Calculations on NaCl-type baria with r²SCAN with independent particles and HSE06's gap yield an ion-clamped dielectric constant within the independent-particle approximation (IPA) of 3.68, an Abbe coefficient of 26.2, a polarization anisotropy of the absorption onset of 0.00 eV and an absorption coefficient at 589 nm of 0.00 per μm. Experiment gives it an electronic permittivity of 3.83.
With r²SCAN, we obtain for ordered Hg0.25Zn0.75S (No. 121) (remark: without LO-TO splitting) a highest phonon wavenumber at q = 0 (without LO–TO splitting) of 331 cm^-1.
Calculations on Ba2CaLaSb2 (No. 71) with r²SCAN+rVV10 yield a maximum on-site magnetic moment of 0.21 μ_B, a magnetization of 0.00 T, a magnitude of the spin polarization at the Fermi level of 0.0 % and a magnetic energy difference ΔE = E_other − E_FM (lowest-energy other order) of -6.5 meV per magnetic atom.
Calculations on scandium monohydride (No. 216) with r²SCAN+rVV10 yield a mean atomic volume of 13.2 Å³/atom.
With r²SCAN+D4, we obtain for SbIO2F4 (P-1) an E_form of -1.59 eV atom⁻¹.
With HSE06, we obtain for AlGeTbTe (No. 156) (remark: 4f levels left out) a computed minimum direct band gap of 1.33 eV.
Calculations on AsKSe2 (No. 2) with r²SCAN+rVV10 yield a net spin moment of 0.00 μB per atom.
Calculations on PtSbSe (No. 198) with PBEsol yield a superconducting coherence length in the clean limit of 716 nm, a λ⟨ω²⟩ of 99 meV², a clean-limit London penetration depth of 69 nm and a logarithmic average phonon frequency ω_log of 11.7 meV.
With r²SCAN+rVV10, we obtain for CuMgSb (No. 216) a density ρ of 5.39 g/cm3, an energy relative to the most stable decomposition products of 196 meV per atom and a cohesive energy (E_coh) of 3.05 eV atom⁻¹.
Calculations on LaAu2ThN2 (P4mm) with the learned potential PET-MAD, at its own relaxed structure and not DFT's yield a volume after relaxation with a machine learning potential of 21.41 Å³/atom, a formation energy ΔE_f with structures relaxed and evaluated by a machine-learned interatomic potential of -1.198 eV atom⁻¹ and a MLIP energy above competing phases (MLIP-relaxed structures) of 63 meV per atom.
Calculations on Cl12Cs4Ge3Mg (No. 160) with r²SCAN yield a high-frequency relative permittivity of 4.04.
Calculations on Cu3Ga2NiSr2 (No. 160) (wavelength: 633, thickness: 10) with r²SCAN+rVV10 yield a b* of 8, a chroma of 9, an α_sol (flat surface) of 35 %, a T_vis (daylight, 10 nm thick film) of 47 %, a bandwidth of hyperbolic dispersion of 0.17 eV and a polarization contrast in reflectance at 633 nm of 33 points.